Calculations on beta-GaSe (+2.4% (0001) biaxial strain, out-of-plane dimension fixed) with PET-MAD-S 1.6+D3(BJ) (machine-learned potential) (remark: without LO-TO splitting) yield a highest phonon wavenumber at q = 0 (without LO–TO splitting) of 294 cm-1. When unstrained GaSe (hexagonal layered (beta), P63/mmc) is measured, the highest zone-centre phonon is 306.4 cm⁻¹ (single crystal, Raman scattering).